crystal; space group; method; volume [Å³ per atom]; measured
rhombohedral antimony tritelluride; R-3m; DFT-LDA; 31; volume 31.24 Å³/atom (diffraction)
Ge2BiSb3Te8; Pm; rev-vdW-DF2; 32; -